Y3Ni2MnAl3 [P-62m, hexagonal], (0001)-plane biaxial strain: -0.75% | r²SCAN | theoretical VBM–CBM gap: 0.00 eV
Sr4PbSnS6 [C2/m, monoclinic] | LDA | theoretical VBM–CBM gap: 1.66 eV
LaCuS3 [R-3c, rhombohedral] | r²SCAN | theoretical VBM–CBM gap: 0.00 eV
MgY2HfO6 [R3] | r²SCAN | theoretical VBM–CBM gap: 5.42 eV
C6H16O14 [P-1, triclinic], at 1 GPa | M06 (remark: doubtful: the run may have ended in a false, metastable or unconverged electronic or spin state) | theoretical VBM–CBM gap: 7.55 eV
Ge3Sn2C3 [P-6m2, hexagonal] | r²SCAN+rVV10 | theoretical VBM–CBM gap: 0.00 eV
InAl2Sb3 [Imm2], +2.25% shear strain between [010] and [100] | mBJ | theoretical VBM–CBM gap: 1.37 eV
IrAg2CuAl4 [P3m1, trigonal], +1.5% biaxial strain in (0001), no Poisson relaxation | HSE06 | theoretical VBM–CBM gap: 0.00 eV
ZnGa2SSe3 [P1, triclinic] | PBE0 | theoretical VBM–CBM gap: 3.31 eV
Ni5Cu3In4 [P3m1, trigonal] | r²SCAN-L | theoretical VBM–CBM gap: 0.00 eV
Ba3OS2 [P-3m1, trigonal], ordered P3m1 structure with 17% unlike-atom pairs | HSE06 | theoretical VBM–CBM gap: 3.03 eV
copper cobalt tin sulphide [Fmm2, orthorhombic], under uniaxial strain of -1% in the [010] direction | PBEsol | theoretical VBM–CBM gap: 0.00 eV
ordered In0.25Sc0.25Al0.5N [I-4m2, tetragonal], cell parameters taken from YScAl2N4 | SCAN | theoretical VBM–CBM gap: 2.10 eV
LaCoGe3 [I4mm, tetragonal] | HISS | theoretical VBM–CBM gap: 0.00 eV; vs observed: band gap = 0 eV (a metal, no gap)
NbPt [Pm-3m, cubic] | r²SCAN-L | theoretical VBM–CBM gap: 0.00 eV; vs observed: NbPt (phase not stated): band gap = 0 eV (a metal, no gap)
Lu3As2Se [P-3m1, trigonal] | HSE06 | theoretical VBM–CBM gap: 0.00 eV
chalcopyrite cadmium tin diarsenide, under uniaxial strain of -1% in the [100] direction | optPBE-vdW | theoretical VBM–CBM gap: 0.00 eV; vs observed: unstrained CdSnAs2 (chalcopyrite, I-42d): band gap = 0.26 eV (0 K)
Sc2InTe [P6_3/mmc, hexagonal] | PBEsol | theoretical VBM–CBM gap: 0.00 eV
In2BAl2P5 [I-4m2, tetragonal] | r²SCAN+SOC | theoretical VBM–CBM gap: 0.91 eV
MnFeGe [Pmmn, orthorhombic], (001)-plane biaxial strain: +0.8% | HSE06 | theoretical VBM–CBM gap: 0.00 eV
C4HN5 [P2_1/c, monoclinic], under uniaxial strain of +1% in the [100] direction | r²SCAN+D3(BJ)-ATM | theoretical VBM–CBM gap: 4.27 eV
Rh4Pt [R-3m, rhombohedral] | PBEsol | theoretical VBM–CBM gap: 0.00 eV
NbZn2Co [P4/mmm] | r²SCAN | theoretical VBM–CBM gap: 0.00 eV
Ta2SnO6 [C2/m, monoclinic], (001)-plane biaxial strain: -2.4% | WC | theoretical VBM–CBM gap: 2.33 eV